Simulation summary

Crystal; Symmetry; Case; Theory; Result; experimental value
Ga₄B₂N₃P₃; P3m1; -; rev-vdW-DF2; volume per atom 13.4 Å³/atom; -
LaYO₃ (lanthanum yttriate); P3m1; at 10 GPa; DFT-PBEsol; "lowest ω_opt(Γ) (< 0 if imaginary) 134.0 1/cm; mean clamped-ion dielectric constant 4.809"; -
Cu₂BaO₂; I4₁/amd; -; DFT-r2SCAN; "cell parameter a 5.726 Å; theoretical density 5.969 g/cc; mean NN distance 1.992 Å; largest Ba–ligand distance in the first coordination shell 2.865 Å"; a = 5.722, c = 10.064 Å (diffraction)
PtSiCSn; P3m1; -; vdW-DF2; average DOS within approximately ±0.2 eV of the Fermi level 0.477 states/eV per atom; -